Simulation summary

With DFT-r2SCAN, we obtain for AgP₂ [P2₁/c, no. 14] a volume of 19.7 Å³/atom. In the lab, AgP2 (P21/c) shows a volume of 18.76 Å³/atom (diffraction).
With r2SCAN+rVV10, we obtain for K₆PdTe₂ [P6̄, no. 174] a volume of 38.0 Å³/atom.